CuIn$_{2}$Se$_{4}$ (#82) | linear response in r2SCAN | EPC constant λ calculated with r2SCAN: 0.36
ZrSnTe$_{4}$ (#36), (010) surface plane | r2SCAN+rVV10 | γ$_{surf}$: 0.18 J m⁻²
Mg4CuIn (I422), (110) surface | DFT (r2SCAN) | γ$_{surf}$: 0.69 J m⁻²
Sc$_{4}$O (#64) | DFT (PBEsol) (remark: the magnetic order is undecided) | total magnetic moment per atom: 0.28 μB/atom
Tb$_{2}$O$_{3}$ (#12) | hybrid DFT (HSE06) (remark: 4f levels left out) | theoretical band gap: 5.49 eV; vs measured: Tb2O3 (Ia-3): band gap = 3.8 eV (optical edge)
DyCuOSe (#129) | r2SCAN+rVV10 | V/N: 16.0 Å3/atom
MgCN$_{2}$ (#166) | G0W0 from r2SCAN | theoretical direct QP gap (G₀W₀+SOC): 7.19 eV | theoretical direct QP gap minus fundamental QP gap (G_0W_0, SOC included): 0.43 eV
LaOSe (Cmce) | HSE06+D3 | formation energy per atom: -2.83 eV atom⁻¹
stannite-type Cu$_{2}$FeSnSe$_{4}$ | Boltzmann equation in r2SCAN (remark: without scattering by spins) | r2SCAN Boltzmann-transport lattice thermal conductivity anisotropy (highest/lowest direction) at 300 K: 1.07 | lowest directional κ$_{L}$ at 300 K (r2SCAN, phonon BTE): 6.22 W/(m K) | average lattice thermal conductivity at 300 K from the Boltzmann transport equation with r2SCAN: 6.52 W/(m K)
BiGaO3 (Pcca) | r2SCAN+rVV10 | theoretical lowest direct bandgap: 2.43 eV
Hf$_{2}$InN (#194), (20-21) surface plane | DFT (r2SCAN) | γ$_{surf}$: 1.63 J m⁻²
Li2ZrTeO6 (R3) | DFT (r2SCAN) | bulk modulus: 134 GPa
Cu3TaTeS3 (R3m) | r2SCAN+rVV10 | theoretical Kane energy E$_{P}$ of the lowest direct interband transition: 0.05 eV
HoPtSb (#216), gap: own | Meep, on r2SCAN+rVV10 | reticle-induced offset in best focus between two pitches: 5.7 nm | contrast for dense lines and spaces on the mask: 95.8 %
MgCuSb (#62), (201) surface plane | DFT (r2SCAN) | γ$_{surf}$: 0.63 J m⁻²
CuCd$_{2}$BSe$_{4}$ (#82), temperature: 300 | DFT (r2SCAN) | LTC in the direction of easiest heat flow at 300 K from the phonon Boltzmann equation at the r2SCAN level: 3.15 W/(m K) | mean κ$_{lat}$ at 300 K with no phonon–isotope scattering (r2SCAN phonon BTE): 2.98 W/(m K) | 4ph scattering rate Γ$_{4ph}$ normalised by the total rate for heat-carrying modes at 300 K (BTE with r2SCAN force constants): 13.4 % | phonon mean free path at 50% cumulative lattice thermal conductivity at 300 K (BTE, r2SCAN): 113.4 nm | lattice thermal conductivity κ$_{a}$ at 300 K from r2SCAN BTE calculations: 3.15 W/(m K) | component of the lattice thermal conductivity tensor along b at 300 K (DFT-r2SCAN, BTE): 3.15 W/(m K)
ZrMoAl6 (P4/mmm) | DFT (r2SCAN) | V/N: 16.0 Å3/atom
Sr4CdTl3 (I4/mmm), (101) surface | DFT (PBEsol) | γ$_{surf}$: 0.64 J m⁻²
Ra3Sr3Sb2N2 (P63/mmc) | HSE06, with r2SCAN's spin-orbit correction | theoretical bandgap of the photodiode absorber: 1.29 eV
Zr$_{3}$V$_{4}$Fe$_{2}$ (#2) | DFT (r2SCAN) | crystal density: 6.79 g cm⁻³ | E$_{hull}$ (compound itself excluded from the hull): 1 meV/atom | atomization energy per atom: 5.08 eV atom⁻¹ | density of states at the Fermi level: 0.79 per eV per atom
InSbO4 (P2/c) | DFT (r2SCAN) | ion-clamped dielectric constant (r²SCAN): 4.18
CsCa(CO3)F (P-62m) | DFT (r2SCAN) | formation energy per atom: -2.62 eV atom⁻¹
Th$_{4}$Co$_{3}$Sb$_{8}$ (#111) | r2SCAN+rVV10 (remark: the magnetic order is undecided) | total magnetic moment per atom: 0.23 μB/atom
Zn4TeSe3 (P-43m) | DFT (r2SCAN) | ⟨ħω_LO⟩: 29 meV | high-frequency relative permittivity used in polaron modelling: 6.82 | ε$_{static}$ (polaron model input): 9.9